We ran r2SCAN+rVV10 on In₂(CN₂)₃ (space group #167) and found that its V/N is 13.9 Å³ per atom.
When La₂TeI₂ (space group #164) is calculated with r2SCAN+rVV10, the V/N is 38.9 Å³ per atom.
We ran DFT (r2SCAN) on Ti₈O₁₃ (space group #148) and found that its V/N is 11.4 Å³ per atom.
When Mg₄ZnO₅ (space group #87) is calculated with r2SCAN+rVV10, the V/N is 9.3 Å³ per atom.
When Ba₃NbO₆ (space group #1) is calculated with DFT (r2SCAN), the V/N is 17.5 Å³ per atom.
When Tl3Cu3Ta2S8 (space group C2) is calculated with DFT (r2SCAN), the V/N is 25.1 Å³ per atom.
When Nb₂W₃Mo₄ (space group #164) is calculated with DFT (r2SCAN), the V/N is 16.2 Å³ per atom.
When Hf₇Sn₈RuF₄₈ (space group #139) is calculated with r2SCAN0, the V/N is 20.8 Å³ per atom.
We ran DFT (r2SCAN) on Ca₂Zr₇O₁₆ (space group #148) and found that its V/N is 12.4 Å³ per atom.
When Rb₅NdO₄ (space group #59) is calculated with DFT (r2SCAN), the V/N is 26.0 Å³ per atom.
When SrLaFeO₄ (space group #129) is calculated with r2SCAN+U, the V/N is 13.7 Å³ per atom.
When La₄CoO₈ (space group #65) is calculated with hybrid DFT (HSE06), the V/N is 13.7 Å³ per atom.
When TiFeB₃ (space group #63) is calculated with DFT (r2SCAN), the V/N is 8.4 Å³ per atom.
We ran r2SCAN+rVV10 on marcasite-type osmium diphosphide (space group #58) and found that its V/N is 14.7 Å³ per atom. Experiment gives it a volume of 14.64 Å³/atom (diffraction).
When ScIrAs (space group #62) is calculated with DFT (r2SCAN), the V/N is 16.4 Å³ per atom.
We ran DFT (r2SCAN) on Ca₃Fe₃N₅ (space group #2) and found that its V/N is 13.3 Å³ per atom.
We ran DFT (r2SCAN) on Al₂CS (space group #115) and found that its V/N is 15.2 Å³ per atom.
We ran r2SCAN+rVV10 on MgInBr3 (space group Pnma) and found that its V/N is 28.1 Å³ per atom. When it is measured, the volume is 28.69 Å³/atom (diffraction).
We ran hybrid DFT (HSE06) on SrTa₂O₄ (space group #57) and found that its V/N is 13.2 Å³ per atom.
We ran r2SCAN+rVV10 on Dy₅CoBi₂ (space group #62) and found that its V/N is 26.7 Å³ per atom.
We ran DFT (r2SCAN) on GdNiSb₂ (space group #129) and found that its V/N is 22.6 Å³ per atom.
When Ag₂MgSiS₄ (space group #121) is calculated with DFT (r2SCAN), the V/N is 21.6 Å³ per atom.
We ran DFT (r2SCAN) on Zr3Fe8Al (space group R3m) and found that its V/N is 14.3 Å³ per atom.
We ran r2SCAN+rVV10 on GeSbTe3 (space group R3m) and found that its V/N is 30.2 Å³ per atom.